Bi2SnSe4 (Fmmm)
functional: PET-MAD-S 1.6 (machine-learned potential)
volume: 29.0 A^3/atom

Ni4SiGe3 (Cm)
functional: PET-OMat-S (machine-learned potential)
volume: 13.3 A^3/atom

ordered In0.5Ga0.5AlO3 (R3), -1% uniaxial deformation along [0001]
functional: r²SCAN
volume: 9.7 A^3/atom

B2 ZnAu (Pm-3m), (001) in-plane biaxial strain of -1%
functional: GGA-PBE
volume: 16.2 A^3/atom
measured: unstrained ZnAu (Pm-3m): volume = 16.23 Å³/atom (diffraction)

Sr2PbNbO6 (P4/mmm)
functional: MACE-MPA-0 (machine-learned potential)
volume: 15.4 A^3/atom

FeScLa2O6 (P4/mmm), pressurized to 5 GPa
functional: GGA-PBEsol
volume: 11.6 A^3/atom

HgCuNa (P-6m2)
functional: SevenNet-0 (machine-learned potential)
volume: 21.4 A^3/atom

Cr9YSi4 (I4/mcm)
functional: GGA-PBE
volume: 13.4 A^3/atom

Ga4In3As3Sb4 (R3m), +3% uniaxial deformation along [0001]
functional: MACE-MPA-0+D3(BJ) (machine-learned potential)
volume: 29.1 A^3/atom

Ti2SnSiO8 (Pmmm)
functional: rigid-ion Morse (force field)
volume: 10.3 A^3/atom

NbMg2O4 (Imma)
functional: GGA-PBE
volume: 11.5 A^3/atom

ordered CdS0.5Se0.5 (P-6m2), (0001) in-plane biaxial strain of +2.4%
functional: GGA-PBEsol
volume: 22.0 A^3/atom

Zn2Ge3Sn3O8 (P4mm)
functional: rev-vdW-DF2
volume: 16.2 A^3/atom

Cd3Al5 (P2/m)
functional: GGA-PBEsol
volume: 18.6 A^3/atom

ordered Sn0.5Si0.5HfO4 (Imm2)
functional: SevenNet-l3i5 (machine-learned potential)
volume: 11.5 A^3/atom

AlGaY3N5 (Cm)
functional: GGA-PBEsol
volume: 12.4 A^3/atom